Calculated properties

Q: What does PBEsol give for M'-YTaO4 ((100) in-plane biaxial strain of +2%, no out-of-plane cell relaxation)?
A: The static dielectric constant κ is 18.8.

As measured, CaWO4 (I41/a) has a static permittivity of 10.7 (powder, microwave permittivity measurement).
Task: estimate the PBEsol result for CaWO4 (space group I41/a).
Answer: static dielectric constant κ 11.5

Task: estimate the PBEsol result for MgZn3Si2S8 (space group R-3m) (remark: doubtful).
Answer: static dielectric constant κ 19.1

Task: estimate the PBEsol result for BaCdPH (space group P63mc).
Answer: static dielectric constant κ 14.4

Q: What does PBEsol give for Ca3ZnN2O (space group P4/mmm) (remark: doubtful)?
A: The static dielectric constant κ is 16.5.

Q: What does r2SCAN+D3(BJ) give for BaYF5 (space group P4/mmm) (biaxially strained by -0.75% in the (001) plane)?
A: The static dielectric constant κ is 11.0.

Q: What does PBEsol give for Sr4SeS2Te (space group Pmmm)?
A: The static dielectric constant κ is 14.2.

Measurements on unstrained SiC (hexagonal, P63mc) find a static permittivity of 10 (300 K).
Task: estimate the PBEsol result for 10H-SiC (space group P3m1) (uniaxial strain ∥ [0001]: -0.5%).
Answer: static dielectric constant κ 10.6

Q: What does r2SCAN+D3(BJ) give for CdHfO3 (space group Cmcm)?
A: The static dielectric constant κ is 27.5.

Task: estimate the r2SCAN result for ZnCdSn3O8 (space group Cm) (uniaxial strain ∥ [010]: +0.5%).
Answer: static dielectric constant κ 10.9

Q: What does PBEsol give for MgZn4S3Te2 (space group Imm2) (remark: doubtful)?
A: The static dielectric constant κ is 9.9.

Task: estimate the PBEsol result for CdBe3STe3 (space group R3m).
Answer: static dielectric constant κ 9.9

Q: What does PBEsol give for Rb2AgRhF6 (space group Fm-3m) (remark: doubtful)?
A: The static dielectric constant κ is 8.9.

Task: estimate the LDA result for ordered MgBr0.5I1.5 (space group Pm).
Answer: static dielectric constant κ 7.3

Task: estimate the r2SCAN result for Fr2Na3Br4Cl (space group C2/m).
Answer: static dielectric constant κ 6.1

Measurements on unstrained SrZrO3 (Pnma) find a static permittivity of 30 (ceramic, at 11 GHz).
Task: estimate the PBEsol result for SrZrO3 (space group Pnma) (+2% biaxial strain in the (001) plane, other dimensions held).
Answer: static dielectric constant κ 51.5